We ran r2SCAN on Sr12Al14O33 (S12A7) (space group I-4) and found that its conduction-band effective mass is 0.53 mₑ.
We ran r2SCAN on Zr4MnN2 (space group Cmcm) (remark: metallic, and in good metals electrons carry most of the heat) and found that its K/G is 1.40, its compressional wave velocity is 6.51 km/s, its speed of sound (transverse waves) is 3.94 km/s, its Debye sound velocity vD is 4.35 km/s, its Debye temperature (ΘD) is 520 K and its minimum lattice thermal conductivity is 1.3 W m-1 K-1.
We ran r2SCAN on Y4Pd3Si (space group Pmm2) and found that its cell volume per atom is 22.5 Å3/atom.
When MgHf5N6 (space group C2/m) is calculated with r2SCAN, the PDOS(EF) of hafnium 5d orbitals per eV per atom of Hf is 0.42 and the PDOS(EF) of nitrogen 2p orbitals per eV per atom of N is 0.088.
When Lu8CoIn3 (space group P6_3mc) is calculated with r2SCAN, the formation energy per atom is -0.40 eV atom⁻¹.
We ran r²SCAN+rVV10 on KCdSb (space group P4/nmm) and found that its K/G is 1.92, its compressional wave velocity is 3.10 km/s, its speed of sound (transverse waves) is 1.72 km/s, its Debye sound velocity vD is 1.92 km/s, its Debye temperature (ΘD) is 181 K and its minimum lattice thermal conductivity is 0.37 W m-1 K-1. When it is measured, the longitudinal speed of sound is 2.688 km/s (tetragonal, ceramic, 300 K, ultrasonic echometer), the transverse speed of sound is 1.565 km/s (tetragonal, ceramic, 300 K, ultrasonic echometer) and the mean speed of sound is 1.736 km/s (polycrystal).
We ran HSE06 on K(O2)F2 (space group C2/m) and found that its largest sphere-integrated O moment magnitude is 0.31 μ_B.
When CaRh5Sb2 (space group Immm) is calculated with r2SCAN, the Drude plasma frequency is 3.68 eV, the root-mean-square Fermi velocity is 3.45 ×10⁵ m/s, the product of resistivity and mean free path is 13.9 ×10⁻¹⁶ Ω m², the ωp,min is 3.20 eV, the max. plasma freq. is 4.05 eV and the resistivity × MFP along the best axis is 11.9 ×10⁻¹⁶ Ω m².